We ran DFT (r2SCAN) on rhombohedral IrLiO₃ (R3c, #161) (substrate: sapphire(0001)) and found that its strain at the best simple match to sapphire(0001) is 5.2 %, its strain at the best match to sapphire(0001) that keeps its symmetry is 5.2 % and its strain at the best simple match to sapphire(0001) that keeps its symmetry is 5.2 %. When orthorhombic BiO₄Tc (Cmcm, #63) is calculated with DFT (r2SCAN), the magnetic moment is 0.00 μB/atom. We ran DFT (r2SCAN) on hexagonal GaGeNi₃Zn (P-6m2, #187) and found that its formation energy is -0.29 eV/atom. We ran r²SCAN+rVV10 on rhombohedral Mn₄SSe₃ (R-3m, #166) and found that its magnetic moment is 0.00 μB/atom. When tetragonal Li₁₇Nb₃Rh₂Te₈ (P4/nmm, #129) (wavelength: 633, thickness: 10) is calculated with PBEsol, for the best-conducting or the mean polarisation (remark: above a zero of ε1 at 0.57 eV that is too damped to count), the energy of the lowest plasmon for the best-conducting or the mean polarisation is 12.81 eV. When trigonal AlO₆SeY (P312, #149) is calculated with DFT (r2SCAN), the formation energy is -2.35 eV/atom. We ran r²SCAN+rVV10 on tetragonal IOSc (P4/nmm, #129) and found that its calculated least direct gap is 2.87 eV. When tetragonal SbTeY (P4/nmm, #129) is calculated with DFT (PBEsol), the phonon-limited resistivity at 300 K along the best direction is 17.77 μΩ cm, the ratio of the highest to the lowest resistivity by direction is 11.97 and the resistivity at 300 K of a square wire 8 nm wide is 53.1 μΩ cm. We ran r²SCAN+rVV10 on cubic Al₂Ba (Fd-3m, #227) and found that its volume is 25.3 Å³/atom. We ran r²SCAN+rVV10 on Hg3As2O2F8 (P-1) and found that its calculated band gap is 0.58 eV. We ran DFT (r2SCAN) on tetragonal Ge₂I₅Tl (I4/mcm, #140) and found that its density is 5.40 g/cm³, its energy above competing phases is 56 meV/atom and its cohesive energy is 2.38 eV/atom. When trigonal La₂O₄Zn (P-3m1, #164) is calculated with DFT (r2SCAN), the density is 5.35 g/cm³ and the energy above competing phases is 85 meV/atom. We ran r²SCAN, from the Fermi surface on LiAuAl2 (Fm-3m) and found that its mean plasma frequency is 4.75 eV. When hexagonal AlB₄Mo (P6/mmm, #191) is calculated with r²SCAN, from the Fermi surface, the mean plasma frequency is 5.79 eV. We ran PBE0 on trigonal HfMo₂O₈ (P-3m1, #164) and found that its magnetic moment is 0.00 μB/atom. When orthorhombic CdI₂O₆ (Pca2₁, #29) is calculated with DFT (r2SCAN) (remark: without LO-TO splitting), the highest zone-center phonon is 812 cm-1. As measured, CdI2O6 (P212121) has a highest zone-centre phonon of 813 cm⁻¹ (powder, 35 K, infrared absorbance). We ran r²SCAN, harmonic on orthorhombic CaF₂ (Pnma, #62) and found that its lowest optical phonon at Γ (negative if imaginary) by r2SCAN is 89 cm⁻¹, its highest phonon at Γ without the LO shift by r2SCAN is 426 cm⁻¹, its lowest phonon among the waves that double the cell (negative if imaginary) by r2SCAN is 54 cm⁻¹, its most imaginary phonon (negative, or 0 if there is none) by r2SCAN is 0 cm⁻¹, its top of the phonon spectrum by r2SCAN is 510 cm⁻¹ and its mean phonon frequency by r2SCAN is 256 cm⁻¹. Experiment gives CaF2 (fluorite, Fm-3m) a highest zone-centre phonon of 323 cm⁻¹ (single crystal, 300 K, Raman spectroscopy). When tetragonal N₃Sc₂Ti (I4/mmm, #139) is calculated with r²SCAN, from the optical spectrum, the plasma energy of the free electrons is 4.99 eV. We ran DFT (r2SCAN) on rhombohedral Li₃SiZn (R3m, #160) and found that its volume is 14.0 Å³/atom. We ran r²SCAN+rVV10 on tetragonal Ag₂GaISe₂ (I-4m2, #119) and found that its magnetic moment is 0.00 μB/atom. We ran r²SCAN, averaged at 300 K on tetragonal AgLaO₄Ti (P4/nmm, #129) and found that its mean hole mass is 1.52 mₑ. When CsPt3Pb3 (R-3m) is calculated with DFT (r2SCAN), the root-mean-square Fermi velocity is 4.58 10⁵ m/s and the ratio of the middle to the lowest plasma frequency is 1.0. We ran PET-OMat, anharmonic (SCPH), static frequency at 300 K, on a structure that the potential relaxed and DFT didn't on Ca2PtTe (R-3m) (temperature: 300) and found that its static frequency of the lowest optical mode at Γ at 300 K by SCPH in a learned potential is 66 cm⁻¹. When tetragonal NbTaW (I4mm, #107) is calculated with DFT (r2SCAN), the width of the hyperbolic range of photon energy is 0.00 eV, the chroma C* is 2, the lightness L* is 78, the redness a* is 1, the yellowness b* is 1 and the least plasma energy over polarisations is 6.01 eV.